{"compound": "NaCuHgSiS4", "space_group": "I-4", "method": "PBEsol", "average volume per atom [A^3/atom]": 21.1}
{"compound": "CaRhAs", "space_group": "P2_13", "method": "r2SCAN", "average volume per atom [A^3/atom]": 21.5}
{"compound": "BaCuPO4", "space_group": "I-4", "method": "PBEsol", "average volume per atom [A^3/atom]": 16.4}
{"compound": "Ge3SeTe2", "space_group": "Pmmn", "system": "+2.4% uniaxial strain along [100]", "method": "BEEF-vdW", "average volume per atom [A^3/atom]": 28.4}
{"compound": "Ruddlesden–Popper Ba3Zr2O7", "method": "rigid-ion Morse (force field)", "average volume per atom [A^3/atom]": 16.1}
{"compound": "Hf4Pt3Au", "space_group": "Pm", "method": "PBEsol", "average volume per atom [A^3/atom]": 18.6}
{"compound": "SnBrI", "space_group": "Pnma", "system": "+0.5% biaxial strain in the (001) plane", "method": "rVV10", "average volume per atom [A^3/atom]": 34.9}
{"compound": "CdAsI", "space_group": "P2_1/m", "system": "-1.5% biaxial strain in the (001) plane", "method": "r2SCAN+D3(BJ)", "average volume per atom [A^3/atom]": 33.3}
{"compound": "baddeleyite-type TiO2", "method": "r2SCAN", "average volume per atom [A^3/atom]": 9.7, "observed": "volume = 8.68 Å³/atom (diffraction)"}
{"compound": "Bi2O3", "space_group": "P31c", "system": "-2.4% biaxial strain in the (0001) plane", "method": "PBEsol", "average volume per atom [A^3/atom]": 14.7, "observed": "unstrained Bi2O3 (P-421c): volume = 16.91 Å³/atom (diffraction)"}
{"compound": "SrTiO3", "space_group": "P4mm", "method": "PBEsol", "average volume per atom [A^3/atom]": 11.8, "observed": "SrTiO3 (Pm-3m): volume = 11.91 Å³/atom (diffraction)"}
{"compound": "Sc5Pt4Si", "space_group": "P4/mmm", "method": "r2SCAN", "average volume per atom [A^3/atom]": 17.9}
{"compound": "AlSbSiS", "space_group": "P3m1", "method": "r2SCAN+D3(BJ)", "average volume per atom [A^3/atom]": 25.4}
{"compound": "AgPtCuAl5", "space_group": "P4mm", "system": "+1.5% uniaxial strain along [001]", "method": "EAM (force field)", "remark": "doubtful: it relaxed to a cell whose proportions differ from the given one's by over 8%", "average volume per atom [A^3/atom]": 15.8}
{"compound": "RuAuCd2In2", "space_group": "P4/mmm", "method": "HSE12s", "average volume per atom [A^3/atom]": 22.5}
{"compound": "NiCu3Al", "space_group": "I4mm", "system": "at 2.5 GPa", "method": "r2SCAN", "average volume per atom [A^3/atom]": 11.6}